Calculated properties

- aluminum oxide (Al2O3) (space group R3m): DD-RSH-CAM calculated Eg 7.97 eV; vs experimental value: Al2O3 (α, R-3c): band gap = 8.8 eV (direct)
- Ba2MgS3 (space group P-3m1), with the lattice vectors of Sr2MgS3: r2SCAN calculated Eg 2.02 eV
- Zn3Cu (space group I4/mmm), with the lattice vectors of Au3Cu: PBEsol calculated Eg 0.00 eV
- CaMg2Sb2 (space group P-3m1), under 4 GPa: GW (G0W0@PBE) calculated Eg 1.29 eV
- MoSi2-type Ti2Pd (space group I4/mmm), +1.5% biaxial strain in the (110) plane: sX-LDA calculated Eg 0.00 eV
- Sr2AuP (space group R3m): MS2 calculated Eg 0.47 eV
- V2MoAu (space group P4/mmm), with the lattice vectors of Ti2MoAu: r²SCAN+SOC calculated Eg 0.00 eV
- Ca4N2ClI (space group P-6m2), -3% [11-20] uniaxial strain: WC calculated Eg 2.07 eV
- YInSTe (space group R3m): optPBE-vdW calculated Eg 1.01 eV
- CdHgSeTe (space group R3m), +3% biaxial (0001) strain at constant perpendicular cell length: PBEsol calculated Eg 0.00 eV
- MgNb2B6 (space group P6/mmm): HSE06 calculated Eg 0.00 eV
- RbBaSb (space group F-43m): HSE06 calculated Eg 1.60 eV
- LiAlTe2O8 (space group C2/m): r²SCANh calculated Eg 2.99 eV
- Au2Ga2Se3Te (space group R3m): r²SCAN+D3(BJ) calculated Eg 0.00 eV
- Ba2BiSbO6 (space group C2/m), +1% uniaxial strain along [100]: HSE06 calculated Eg 2.76 eV
- Mg2AgAl (space group P6_3/mmc): HSE06 calculated Eg 0.00 eV
- In3Ga5P2As6 (space group R3m), under biaxial strain of +0.8% in the (0001) plane: HSE06 calculated Eg 0.62 eV
- Hg3Se2Cl2 (space group I2_13): r2SCAN calculated Eg 2.27 eV; vs experimental value: band gap = 3.2 eV (diffuse reflectance)
- V3Au5 (space group Amm2): BLYP (remark: doubtful) calculated Eg 0.00 eV
- MgCd7SSe7 (space group P3m1), under biaxial strain of -1.5% in the (0001) plane: DD-PBE0 calculated Eg 1.77 eV
- lithium strontium orthosilicate (Li2SrSiO4) (space group I-42m): PBEsol+D3 calculated Eg 5.16 eV
- aluminium sulfide (Al2S3) (space group Imm2), with the lattice vectors of Al2Se3: DSH calculated Eg 4.07 eV; vs experimental value: unstrained Al2S3 (α, P61): band gap = 4.1 eV (300 K)
- Zr2TaAuN (space group P4/mmm): HSE06 calculated Eg 0.00 eV
- Sr2CN2BrI (space group Cm): GW (G0W0@r²SCAN) calculated Eg 5.90 eV
- Au4PdIn (space group C2/m): HSE06 calculated Eg 0.00 eV
- Ga3BP4 (space group R3m), -2% [0001] uniaxial strain: DD-r²SCANH calculated Eg 1.50 eV